First-principles data

According to optB86b-vdW, CdBr₂ (space group P3m1, #156) has a theoretical band gap of 2.76 eV. Experiment gives CdBr2 (R-3m) a band gap of 4.5 eV.
According to DD-r2SCANH, ZnGeN₂ (space group R3̄m, #166) has a theoretical band gap of 2.08 eV. Measurements on ZnGeN2 (Pna21) find a band gap of 3.2 eV.
According to optB88-vdW, RhNi₂Mg₃ (space group P4/mmm, #123) has a theoretical band gap of 0.00 eV.
According to LDA, Ag₂CuAsTe₄ (space group I4̄, #82) has a theoretical band gap of 0.00 eV.
According to r2SCAN+rVV10, D03 Fe₃Ge (+2.4% [111] uniaxial strain, lateral dimensions fixed) has a theoretical band gap of 0.00 eV.
According to HSE06, YInSi₂O₇ (space group C2, #5) has a theoretical band gap of 5.51 eV.
At the DD-RSH-CAM level, TiMn₂O₆ (space group P3̄1m, #162) (remark: not the ground state) shows a theoretical band gap of 2.86 eV.
According to DD-r2SCANH, MgZn4Te2Se3 (space group Cm) has a theoretical band gap of 2.65 eV.
At the HISS level, CaZn₂ (space group Imma, #74) shows a theoretical band gap of 0.00 eV.
According to HISS, TaTiMo₂Si₄ (space group Pm, #6) has a theoretical band gap of 0.00 eV.
At the HSE06 level, MgLa₂SnO₆ (space group R3̄, #148) (ε_[0001] = +0.8%, uniaxial) shows a theoretical band gap of 6.01 eV.
At the HSE06 level, InAl₂P₃ (space group Imm2, #44) (+2.4% (001) biaxial strain, out-of-plane dimension fixed) shows a theoretical band gap of 2.26 eV.
According to DD-RSH-CAM, NaLiMgSe2 (space group P3m1) (on the lattice of NaLiMgS2) has a theoretical band gap of 4.29 eV.
At the r2SCAN+D3(BJ) level, MoN (space group P6₃/mmc, #194) (ε_[0001] = -0.5%, uniaxial) shows a theoretical band gap of 0.00 eV. In experiments on unstrained MoN (P63mc), the band gap is 0 eV (a metal, no gap).
According to M06-2X, Ba₂MgS₃ (space group P3̄m1, #164) has a theoretical band gap of 5.01 eV.
According to DD-r2SCANH, ScAt3 (space group Cmcm) has a theoretical band gap of 2.38 eV.
According to vdW-DF2, KTlH₂I₄ (space group I422, #97) has a theoretical band gap of 3.06 eV.
According to revPBE0, Y₃Sc₂InN₆ (space group P3m1, #156) has a theoretical band gap of 2.12 eV.
According to HSE06, Ti₃S₂Te₄ (space group P3m1, #156) (under 6 GPa pressure) has a theoretical band gap of 0.00 eV.
At the HSE06 level, RuPdNi₂ (space group P4/mmm, #123) (fixed MnPdNi₂ cell) (remark: doubtful: it relaxed to a cell whose proportions differ from the given one's by over 8%) shows a theoretical band gap of 0.00 eV.
At the mBJ level, CdMgSSe (space group P4̄m2, #115) shows a theoretical band gap of 3.03 eV.
According to PBEsol, Nb2N (space group Pnnm) has a theoretical band gap of 0.00 eV. Experimentally, Nb2N (phase not stated) has a band gap of 0 eV (a metal, no gap).
At the r2SCAN+D3(BJ) level, LaHfNO₂ (space group I2₁2₁2₁, #24) shows a theoretical band gap of 2.88 eV. Experiment gives LaHfNO2 (Pnma) a band gap of 3.35 eV.
At the r2SCAN+rVV10 level, MnPtNi4 (space group Cmmm) (+1.5% uniaxial strain along [100], other dimensions held) shows a theoretical band gap of 0.00 eV.